Compound  Space group  System  experiment  Method  Remark  Result
TiRuO4  Pmn21  -  -  MACE-MPA-0 (machine-learned potential)  without LO-TO splitting  highest phonon wavenumber at q = 0 (without LO–TO splitting) 696 cm⁻¹
ordered InTe0.25Se0.375S0.375  Pm, monoclinic  -  -  PET-MAD-S 1.6+D3(BJ) (machine-learned potential)  -  average volume per atom 29.8 Å3/atom
WVSe2Te2  -  two-dimensional structure  -  PW91  doubtful  workfunction 4.66 eV
NaCrO2  C2/m  at 12 GPa  -  MACE-MPA-0 (machine-learned potential)  doubtful  average volume per atom 10.0 Å3/atom
S  Pmma, orthorhombic  -  -  DFT-PBE  doubtful  c lattice constant 4.662 Å
Li2CdGe  Fm-3m, cubic  -  -  DFT-r2SCAN  -  ΔH_f -0.25 eV per atom
ordered GeS0.125Se0.875  Pm, monoclinic  -  -  r2SCAN+rVV10  -  conduction-band effective mass 0.24 m_e
HfWO5  Pm, monoclinic  +2.4% [010]/[001] shear strain  -  AM05  -  conduction-band effective mass 0.68 m_e
Pb3MgS4  R-3m, rhombohedral  -  -  DFT (LDA)  doubtful: the gap is so narrow that the bands may be inverted  hole effective mass (harmonic mean over directions) 0.165 m_e
ordered Hg0.25Zn0.75S0.75Se0.25  P3m1, trigonal  -  -  optB88-vdW  doubtful: it includes the strain energy of another functional's geometry  ΔH_f -0.67 eV per atom
MoSi2-type Au2Al  -  uniaxial ε_[001] = -3%, ε_⊥ = 0  -  PET-OMat-S (machine-learned potential)  -  lowest optical phonon frequency at Γ (imaginary shown as negative) 91.64 cm⁻¹
Ba2LaNbO6  P4/mmm, tetragonal  at a pressure of 7.5 GPa  -  HSE03  -  calculated electronic band gap 0.00 eV
As2S3  -  two-dimensional structure, in the As2Se3 lattice  -  DFT (LDA)  -  E_vac − E_VBM 5.78 eV
chalcostibite-type CuSbSe2  -  (010) in-plane biaxial strain of +2.4%  -  DFT-PBE  -  unit-cell parameter a 6.620 Å; lattice constant b 3.994 Å; c lattice constant 15.38 Å; ρ 5.605 g/cc; average nearest-neighbor distance 2.493 Å; shortest Se–neighbor distance in the first coordination shell 2.439 Å
RePC  Pmm2, orthorhombic  -  -  revTPSS  -  DOS within ~0.2 eV of E_F 0.330 states/eV per atom
TiMoS4  P-6m2  +3% biaxial strain in the (0001) plane, other dimensions held  -  r2SCAN+rVV10  doubtful  DOS within ~0.2 eV of E_F 0.193 states/eV per atom
Li3Ag5O4  C2/m, monoclinic  in the In3Ag5O4 lattice  -  DFT-PBEsol  -  average nearest-neighbor distance 2.061 Å; first-shell ⟨d⟩ at the Li site 2.387 Å
NiAs-type IrSn  P63/mmc  +4.5% uniaxial strain along [1-100], other dimensions held  -  DFT-PBEsol  -  DOS within ~0.2 eV of E_F 0.497 states/eV per atom; Fermi velocity averaged over the Fermi surface 6.293 10⁵ m/s
Ti3Co3GeSi2  P-62m, hexagonal  -  -  DFT-PBE  -  unit-cell parameter a 6.046 Å; c lattice constant 3.773 Å; ρ 6.245 g/cc; average nearest-neighbor distance 2.418 Å; shortest Ge–neighbor distance in the first coordination shell 2.412 Å; longest center-to-vertex distance in the Ge coordination polyhedron 2.671 Å
α-SnO  -  -  -  PBE+D3(BJ)  without LO-TO splitting  highest phonon wavenumber at q = 0 (without LO–TO splitting) 451 cm⁻¹
RuAl2Co  Fm-3m, cubic  at a pressure of 20 GPa  -  DFT-PBEsol  -  unit-cell parameter a 5.655 Å; ρ 7.857 g/cc; average nearest-neighbor distance 2.449 Å; shortest Al–neighbor distance in the first coordination shell 2.449 Å; longest center-to-vertex distance in the Al coordination polyhedron 2.449 Å; ΔV/V_0 -7.875 %
YNbO4  P21, monoclinic  -  YNbO4 (C2/c): optical gap 4.4 eV (at an unstated temperature, from Tauc plots of transmittance, on a single crystal)  GW (G0W0@PBE)  -  calculated smallest valence-to-conduction band gap at the same k-point 4.242 eV
Hf2Pt3S2Se8  P-3m1, trigonal  -  -  PBE+D3(BJ)  -  average volume per atom 21.6 Å3/atom
SbVC2  -  sheet  -  SevenNet-l3i5 (machine-learned potential)  -  average in-plane Young's modulus of the sheet 86.01 N/m